DFT results

IrS2 [Pnma], on the r2SCAN structure by HSE => calculated band gap 1.13 eV; vs measured: optical gap = 0.9 eV (orthorhombic, polycrystal, p-type)
C15 NbCo2 [Fd-3m] by GGA-PBE => volume 12.7 Å³/atom; vs measured: volume = 12.95 Å³/atom (diffraction)